DFT results

Q: What does HSEsol give for a (10-10)-oriented surface of hexagonal indium(III) nitride (12.3 Å film)?
A: The CBM depth below vacuum is 4.90 eV.
In experiments on InN (P63mc), the electron affinity is 5.7 eV.

Task: estimate the GGA-PBEsol result for dhcp elemental silver.
Answer: lattice constant a 2.870 Å, c 9.365 Å, ρ_calc 10.72 g/cm^3, avg. NN distance rNN 2.868 Å and minimum nearest-neighbour distance 2.868 Å
As measured, Ag (P63/mmc) has a = 2.886, c = 10 Å (diffraction). As measured, Ag (cubic, Fm-3m) has a density of 10.49 g/cm³.

Task: estimate the MEAM (force field) result for Fe3CoNi2 (space group #47) (remark: doubtful: it relaxed to a cell whose proportions differ from the given one's by over 8%).
Answer: modulus of rigidity (Hill average) 61.12 GPa and Hill Young's modulus EH 165.8 GPa

Task: estimate the PET-MAD-S 1.6 (machine-learned potential) result for the (100) surface of SnSi2 (space group Imma) (8.1 Å film, hydrogen-capped).
Answer: γ (relative to bulk and molecular H2) 0.248 J m⁻²

Task: estimate the GGA-PBE result for Sb substituting for Mo (site 2 of 2) in WMo3S8 (space group Imm2) (1 in 6) (remark: doubtful).
Answer: net magnetic moment of the simulation cell (spin only) 0.130 μ_B and largest atomic spin magnetic moment 0.040 μ_B

Task: estimate the DFT-LDA result for NiPtSi (space group #189) (remark: doubtful: it includes the strain energy of another functional's geometry).
Answer: enthalpy of formation -0.59 eV atom⁻¹

Q: What does GGA-PBE give for MgZnTi2O6 (space group R3)?
A: The mixing energy relative to ZnTiO3 and MgTiO3 in the R-3 structure is -2.574 meV atom⁻¹.

Task: estimate the rSCAN result for a (1 1 1)-oriented surface of face-centered cubic gold (9.3 Å film).
Answer: workfunction 5.28 eV
As measured, the (111) surface of Au (Fm-3m) has a work function of 5.49 eV (fcc, (111) face, 78 K, STS dz/dV).